Computed values

Compound	Space group	Case	Theory	Remark	Result	expt.
Mn2Ir	No. 123	-	r2SCAN	-	volume 13.9 Å3/atom	-
NiCu2	P-3m1	(01-12) surface	r2SCAN	-	work function 4.60 eV	-
NaInSe2	R-3m	-	r²SCANh	-	volume 24.0 Å3/atom	volume 23.79 Å³/atom (diffraction)
aluminum antimonide	No. 216	-	r²SCAN+rVV10	-	me* 0.35 mₑ	electron mass 0.39 m_e (300 K)
AlWO4	C2/m	(20-1) surface	r2SCAN	on (20−1), C next to Al, H to O	r2SCAN CH4* dissociation barrier 1.12 eV; dissociative adsorption barrier of gas-phase CH4 (r2SCAN) 0.947 eV; ETS(CH4 dissociation, r²SCAN) 0.95 eV	-
Cu4Si	I4/m	-	r²SCAN, at 300 K with vibrations	-	phonon-corrected volume V at 300 K from the r2SCAN meta-GGA 11.76 Å3/atom	-
2H-silicon carbide	-	(10-10)-oriented surface	band alignment in G0W0 (on r²SCAN's bands)	-	G0W0 ionization potential 6.69 eV; one-shot GW electron affinity at the most stable facet 3.19 eV	SiC (cubic, F-43m): ionisation energy 7 eV (photoemission threshold); SiC (phase not stated): electron affinity 4 eV
TbScGe	I4/mmm	-	r2SCAN	-	density ρ 6.57 g/cm³; decomposition energy ΔEd (compound minus competing phases) -30 meV per atom; density of states at the Fermi level 0.54 per eV per atom	-
YPt2Si	No. 62	-	r2SCAN	-	incompressibility 157 GPa	-
YSc2Mg2	No. 139	(103)-oriented surface	r2SCAN	-	specific surface energy 1.09 J/m²	-
Mg2CdSe3	No. 9	-	the study of doping limits (r²SCAN+rVV10, against HSE06's band edges)	-	p-type Fermi level limit above Ev 0.25 eV; n-type doping limit (E_CBM − EF) -0.30 eV; larger of the n-type and p-type doping limits 0.25 eV	-
Sc3Pd4	R-3	-	r2SCAN	-	heat of formation -0.92 eV/atom	-